Simulation summary

| compound | symmetry | system | theory | result | lab value |
|---|---|---|---|---|---|
| rhombohedral BiNbNa2O6 | R-3, No. 148 | - | MACE-MPA-0 (machine-learned potential) | lowest ω_opt(Γ) (< 0 if imaginary) -27.80 1/cm | - |
| hexagonal silicon carbide (SiC) | P6_3mc, No. 186 | - | GGA-PBEsol | unit-cell parameter a 3.078 angstrom; c-axis lattice parameter 40.28 angstrom; theoretical density 3.223 g cm⁻³; mean NN distance 1.885 angstrom | SiC (phase not stated): density 3.21 g/cm³ (platelets) |
| rhombohedral indium(III) oxide | - | - | GGA-PBE | V/N 13 Å3/atom | volume 12.61 Å³/atom (diffraction) |
| rhombohedral Sc2InLaO6 | R3, No. 146 | - | GGA-PBEsol | ΔEf -3.0 eV/atom | - |
| trigonal GaSc2N3 | P-3m1, No. 164 | fixed Sc2InN3 cell | HSE | calculated band gap 2.0 eV | - |
| orthorhombic ordered In0.5Ga0.5Te0.5Se0.5 | Ima2, No. 46 | - | MACE-MPA-0 (machine-learned potential) | ΔEf -0.4 eV/atom | - |
| orthorhombic ScYSb4 | Amm2, No. 38 | - | GGA-PBE | ΔEf -0.6 eV/atom | - |
| cubic CdLi3 | Fm-3m, No. 225 | - | PET-OMat-S (machine-learned potential) | bulk modulus 22 GPa | - |
| monoclinic hafnium orthosilicate (HfSiO4) | P2, No. 3 | shear strain of +1.5% between the [001] and [010] directions | PET-OMat-S (machine-learned potential) | strain energy per atom 0.195 meV per atom; τ 0.278 GPa | - |
| ZnIn2S2Se2 | Cmm2 | - | DFT-LDA | calculated band gap 0.9 eV | - |
| hexagonal Ru2Sc3 | P6_3/m, No. 176 | - | GGA-PBE | VRH shear modulus G 30.83 GPa; E_Hill 84.11 GPa; elastic stiffness coefficient c11 132.4 GPa; elastic stiffness coefficient c12 79.84 GPa; elastic stiffness coefficient c13 81.15 GPa; elastic stiffness coefficient c33 192.8 GPa | - |
| wurtzite cadmium telluride | - | ε_biax = +2% in the (0001) plane | GGA-PBE | calculated lowest direct bandgap 0.509 eV | CdTe (P63mc): band gap 1.47 eV (film, UV-Vis absorption) |
| trigonal AlBN2 | P3m1, No. 156 | - | AM05 | εs 10 | - |
| trigonal Co2FeSi6 | P-3m1, No. 164 | uniaxial [0001] strain of -2% | GGA-PBEsol | electronic density of states near the Fermi level (within about 0.2 eV) 0.512 states/eV per atom; strain energy per atom 3.192 meV per atom; tension-positive uniaxial stress -3.857 GPa | - |
| cubic Li5SbO | F-43m, No. 216 | - | PBE+D3(BJ) | directional harmonic mean hole mass ⟨1/mh*⟩⁻¹ 0.235 m0 | - |
| monoclinic ordered In0.75Al0.25Sb | Cm, No. 8 | ε_biax = +1% in the (010) plane | GGA-PBEsol | strain energy per atom 1.615 meV per atom; avg. in-plane stress (+ = tension) 0.804 GPa | - |
| cubic zirconium dioxide | - | under 6 GPa | GGA-PBEsol | calculated band gap 3.4 eV | ZrO2 (cubic fluorite, Fm-3m) at ambient pressure: band gap 5.8 eV (indirect) |
| Ti5Cr2N7 | C2/m | C2/m order with 48% unlike pairs | r²SCAN | net spin moment 0.2 Bohr magnetons per atom | - |
| monoclinic ordered Ga1.5Al0.5O3 | Cm, No. 8 | uniaxial [010] strain of +2% | GLLB-SC | calculated lowest direct bandgap 5.049 eV | Ga1.5Al0.5O3 (alloy, monoclinic beta, C2/m): band gap 5.15 eV (film, XPS energy loss onset) |
| monoclinic Al5YN6 | C2/m, No. 12 | - | rev-vdW-DF2 | directional harmonic mean hole mass ⟨1/mh*⟩⁻¹ 0.503 m0 | - |
| monoclinic ordered Hf0.5Zr0.25Ti0.25S0.5Se1.5 | Cm, No. 8 | - | r2SCAN+D3(BJ) | V/N 24 Å3/atom | - |
| tetragonal potassium dichloroargentate (KAgCl2) | P4/mmm, No. 123 | - | GGA-PBEsol | elastic stiffness coefficient c13 16.15 GPa; elastic stiffness coefficient c33 69.28 GPa; elastic stiffness coefficient c44 6.99 GPa | - |
| hexagonal B2NP | P-6m2, No. 187 | under 1.5 GPa | PBE+D3 | calculated band gap 0.0 eV | - |
| tetragonal SrK2H2Br2 | P4/mmm, No. 123 | under 2 GPa | PBE+D3(BJ) | V/N 28 Å3/atom | - |